Simulation summary

Calculations on HfAgBaNaS4 (P-42c) with r2SCAN yield a formation energy of -1.6 eV per atom.
With HSE06, we obtain for InCu2Y2 (P4/mbm) (+2.4% [110] uniaxial strain) a volume of 22 Å³ per atom.
With PBEsol, we obtain for KGeVCl6 (C2) (spins 90° spiral) a largest spin moment on one atom of 1.905 μB.
With r2SCAN, we obtain for L12 Ir3Zr (pressurized to 2 GPa) a volume of 15 Å³ per atom. In experiments on Ir3Zr (Pm-3m) at ambient pressure, the volume is 15.29 Å³/atom (diffraction).
With HSE06, we obtain for Zr2V2S7Se (Cm) a largest spin moment on one atom of 1.278 μB.
With r2SCAN, we obtain for SnPbMgSe3 (P3m1) a formation energy of -0.8 eV per atom.
Calculations on cubic perovskite BaMoO3 (Pm-3m) with PBEsol yield a density of states within about 0.2 eV of the Fermi level of 0.366 states/eV per atom, a shear modulus (Hill average) of 96.12 GPa, a Young's modulus (Hill average) of 248.2 GPa, an elastic constant C11 of 341.9 GPa, an elastic constant C12 of 126.3 GPa and an elastic constant C44 of 89.05 GPa. Experiment gives it a shear modulus of 94 GPa (cubic perovskite).
With TASK, we obtain for Te2Se (P63mc) (+3% [0001] uniaxial strain) (remark: doubtful) a hole mass (harmonic mean over directions) of 0.541 m_e.